{"compound": "A15 Mo3Al", "space_group": "Pm-3n", "system": "at 6 GPa", "method": "EAM (force field)", "volume [Å^3/atom]": 16.0}
{"compound": "CaZn₂P₂", "space_group": "P-3m1, #164", "system": "at 10 GPa", "lab value": "CaZn2P2 (P-3m1) at ambient pressure: volume = 19.31 Å³/atom (diffraction)", "method": "PBEsol", "volume [Å^3/atom]": 16.7}
{"compound": "Ti2NbAl5", "space_group": "P4/mmm", "method": "PBEsol", "volume [Å^3/atom]": 15.7}
{"compound": "germanium (Ge)", "system": "at 2 GPa", "lab value": "Ge (Fd-3m) at ambient pressure: volume = 22.64 Å³/atom (298 K, diffraction)", "method": "LDA", "volume [Å^3/atom]": 22.2}
{"compound": "B2 IrAl", "space_group": "Pm-3m", "system": "-0.5% biaxial strain in the (001) plane", "method": "PBEsol", "volume [Å^3/atom]": 13.3}
{"compound": "TaP", "space_group": "P63/mmc", "method": "LDA", "volume [Å^3/atom]": 15.4}
{"compound": "AlB₂As₃", "space_group": "I-4m2, #119", "method": "PW91", "volume [Å^3/atom]": 16.9}
{"compound": "carbon (C)", "space_group": "Fd-3m, #227", "system": "-0.8% uniaxial strain along [001]", "lab value": "unstrained C (Fd-3m): volume = 5.67 Å³/atom (diffraction)", "method": "PET-OMat-S (machine-learned potential)", "volume [Å^3/atom]": 5.7}
{"compound": "ordered Mg₀.₅Zn₀.₅O", "space_group": "P3m1, #156", "method": "PBEsol", "volume [Å^3/atom]": 11.8}
{"compound": "δ-TiCu", "space_group": "P4/mmm, #123", "lab value": "volume = 14.08 Å³/atom (diffraction)", "method": "PBEsol", "volume [Å^3/atom]": 13.6}
{"compound": "B₃N₂As", "space_group": "I-4m2, #119", "system": "+1.6% biaxial strain in the (001) plane", "method": "PBE", "volume [Å^3/atom]": 8.5}
{"compound": "ordered Ge₀.₂₅Si₀.₇₅", "space_group": "Fmm2, #42", "system": "-1% uniaxial strain along [100]", "method": "Tersoff (force field)", "volume [Å^3/atom]": 21.8}
{"compound": "KLaS2", "space_group": "R-3m", "system": "+1.5% biaxial strain in the (0001) plane", "lab value": "unstrained KLaS2 (R-3m): volume = 28.79 Å³/atom (300 K, diffraction)", "method": "PET-OMAD-S (machine-learned potential)", "volume [Å^3/atom]": 28.8}
{"compound": "LiLuO₂", "space_group": "I4₁/amd, #141", "method": "MACE-MPA-0 (machine-learned potential)", "volume [Å^3/atom]": 11.8}
{"compound": "cristobalite-type boron arsenate", "system": "at 6 GPa", "lab value": "BAsO4 (I-4) at ambient pressure: volume = 11.26 Å³/atom (diffraction)", "method": "MS2", "volume [Å^3/atom]": 10.4}
{"compound": "NbFeAs", "space_group": "F-43m", "method": "LDA", "volume [Å^3/atom]": 14.6}